According to DFT-PBEsol, AuNiTe2 (space group R-3m) has a volume of 20 Å³ per atom. According to DFT-r2SCAN, orthorhombic Ba₂CaO₄Zn (space group Cmmm) (remark: doubtful: the cell and its end members may not have kept one structure) has an energy of mixing from Ca3ZnO4 and Ba3ZnO4 in the Cmmm structure of 115.0 meV/atom. According to DFT (LDA), ScNaTe2 (space group P-3m1) has an energy of formation of -1.2 eV per atom. According to DFT-r2SCAN, rhombohedral CrF₃O₃Rb₃ (space group R3) has a lowest optical phonon at the zone centre (negative if imaginary) of 58.30 cm⁻¹. According to PET-OMAD-S (machine-learned potential), InAl4P3N2 (space group R3m) has a lowest optical phonon at the zone centre (negative if imaginary) of 53.78 cm⁻¹. According to DFT (LDA), tetragonal Au₂Nb₃ (space group I4/mmm) has a density of states within about 0.2 eV of the Fermi level of 0.676 states/eV per atom. According to HISS, TaW2Mo (space group Immm) has a density of states within about 0.2 eV of the Fermi level of 0.308 states/eV per atom, a mean Fermi velocity of 8.176 10⁵ m/s, a shear modulus (Hill average) of 132.5 GPa, a Young's modulus (Hill average) of 346.9 GPa, a Poisson's ratio (Hill average) of 0.309 and a longitudinal speed of sound in a polycrystal of 5.367 km/s. At the r²SCAN+rVV10 level, monoclinic gallium germanium telluride (space group C2/m) shows a lowest optical phonon at the zone centre (negative if imaginary) of 41.53 cm⁻¹. At the B3LYP level, ScHBrI (space group R3m) shows a calculated band gap of 3.5 eV. According to DFT-HSE06, cubic Li₂O₆OsSr (space group Fm-3m) (remark: doubtful) has a hole mass (harmonic mean over directions) of 2.782 m_e. At the PET-OMat-S (machine-learned potential) level, monoclinic AsAu₂O₈P (space group C2) (+2.4% uniaxial strain along [010]) (remark: doubtful: it relaxed to a cell whose proportions differ from the given one's by over 8%) shows an energy relative to the unstrained cell of 0.160 meV/atom and a uniaxial stress, positive in tension of 0.117 GPa. At the DFT-HSE06 level, orthorhombic In₃Pd₃Pt₃Sc₂Zr (space group Imm2) (+2% biaxial strain in the (100) plane) shows a calculated band gap of 0.0 eV. According to HSE06+BSE, K2NaI3 (space group Immm) has a refractive index at 589 nm with excitons of 1.980. At the DFT-r2SCAN level, orthorhombic Au₂KPSe₄ (space group I222) (at 3 GPa) shows a calculated smallest direct gap of 0.585 eV. According to DFT-HSE06, MgSnO3 (space group P21/m) (-0.8% uniaxial strain along [010]) has a lattice constant a of 5.407 Å, a lattice constant b of 3.210 Å, a lattice constant c of 7.840 Å, a density of 4.889 g/cm³, a mean distance to the nearest neighbour of 1.994 Å and a shortest distance from Sn to its first shell of neighbours of 2.002 Å. According to DFT (LDA), Bi2Te3-type indium sesquitelluride (+2.4% uniaxial strain along [0001]) (remark: without LO-TO splitting) has a top optical phonon of 148 cm⁻¹. According to rVV10, monoclinic As₄Ba₂Mg₂Sr (space group C2/m) (remark: doubtful: it includes the strain energy of another functional's geometry) has an energy of formation of -1.0 eV per atom. According to r²SCAN50, Mg3BAsO3 (space group P63/mmc) has a calculated smallest direct gap of 3.624 eV. At the PET-OMAD-S (machine-learned potential) level, tetragonal Cd₂MgS₃ (space group I-4m2) shows an elastic constant C44 of 24.76 GPa, a Poisson's ratio (Hill average) of 0.368, a longitudinal speed of sound in a polycrystal of 4.504 km/s, a transverse speed of sound in a polycrystal of 2.056 km/s and an elastic Debye temperature of 239.3 K. At the r²SCAN+D3(BJ)-ATM level, orthorhombic ordered Cs₀.₅Rb₀.₅LiZnO₂ (space group C222) shows a static permittivity of 12. According to r²SCAN+D3(BJ), Cd5OS4 (space group I-4m2) has a mean electron mass of 0.14 electron masses. At the DFT-PBEsol level, orthorhombic La₂LiMg₃Pd₄ (space group C222) shows a bulk modulus of 70 GPa. According to DFT-r2SCAN, SrMnCuP2 (space group I-4m2) (remark: not the ground state; doubtful; without LO-TO splitting) has a top optical phonon of 310 cm⁻¹. At the DD-RSH-CAM level, orthorhombic BrCN (space group Pmmn) shows a calculated smallest direct gap of 8.886 eV. According to MACE-MPA-0 (machine-learned potential), tetragonal Ag₂Ga₃Ta (space group P4mm) (remark: without LO-TO splitting) has a top optical phonon of 162 cm⁻¹. According to HSE06+D3, GaAlS2 (space group P-6m2) has a lowest optical phonon at the zone centre (negative if imaginary) of 15.99 cm⁻¹. At the DD-r²SCANH level, CdHgBe2Te4 (space group P3m1) shows a calculated smallest direct gap of 1.529 eV. At the SevenNet-l3i5 (machine-learned potential) level, rhombohedral ordered In₀.₂Al₀.₈P₀.₂As₀.₈ (space group R3m) (-1.5% uniaxial strain along [0001]) shows an energy relative to the unstrained cell of 1.680 meV/atom and a uniaxial stress, positive in tension of -1.489 GPa. According to PBEsol+SOC, rhombohedral AlO₆V₃ (space group R3) (remark: not the ground state) has a calculated band gap of 0.0 eV. According to TM, MnZn2CoSe4 (space group P-42m) (-0.75% uniaxial strain along [001]) has a net moment of 1.0 μB per atom. According to DFT-PBEsol, beta-cristobalite silicon(IV) oxide (space group I-42d) (+4.5% biaxial strain in the (110) plane) has an energy relative to the unstrained cell of 15.44 meV/atom and a mean in-plane stress, positive in tension of 3.469 GPa. As measured, ZnTe (F-43m) has a formation enthalpy of -119.2 kJ/mol (experimental value from handbooks). At the DFT (LDA) level, NaCl-type zinc telluride shows an energy of formation of -0.2 eV per atom.